First-principles data

* magnesium scandium oxide Mg₂Sc₆O [Fm3̄m, no. 225]: r2SCAN meta-GGA average DOS within approximately ±0.2 eV of the Fermi level 0.937 states/eV per atom, shear modulus (VRH average) 43.91 GPa, VRH Young's modulus 107.8 GPa, elastic modulus C11 101.9 GPa, elastic modulus C12 48.11 GPa, elastic modulus C44 60.97 GPa
* L10 NiPt [P4/mmm, no. 123]: HSEsol average DOS within approximately ±0.2 eV of the Fermi level 0.365 states/eV per atom, degree of spin polarisation around EF -39.54 %, largest atomic spin magnetic moment 1.255 Bohr magnetons [observed: Ni0.5Pt0.5 (alloy, Fm-3m): ordered moment 0.28 μB (for Ni, magnetic diffuse neutron scattering)]
* intermetallic Pd₂CuSn [I4/mmm, no. 139], -4.5% (010) biaxial strain: r²SCAN+SOC average DOS within approximately ±0.2 eV of the Fermi level 0.313 states/eV per atom, average Fermi velocity 9.819 10⁵ m/s, energy relative to the unstrained structure 22.10 meV per atom, average in-plane stress (σxx + σyy)/2 (tensile > 0) -5.323 GPa
* CaAg5Si [P4/mmm]: HSE06 hybrid DFT average DOS within approximately ±0.2 eV of the Fermi level 0.232 states/eV per atom
* V₄CN₃ [Pmm2, no. 25]: r2SCAN meta-GGA average DOS within approximately ±0.2 eV of the Fermi level 0.572 states/eV per atom
* Sc₂Sb₂S₃Te₃ [R3̄m, no. 166]: r²SCAN+rVV10 average DOS within approximately ±0.2 eV of the Fermi level 0.416 states/eV per atom
* La₂CuGeAl₆ [P4mm, no. 99]: WC average DOS within approximately ±0.2 eV of the Fermi level 0.434 states/eV per atom
* tin iron germanide SnFe₃Ge₂ [P6/mmm, no. 191], -1.5% uniaxial deformation along [112̄0]: rev-vdW-DF2 average DOS within approximately ±0.2 eV of the Fermi level 1.086 states/eV per atom, degree of spin polarisation around EF -46.58 %, largest atomic spin magnetic moment 1.435 Bohr magnetons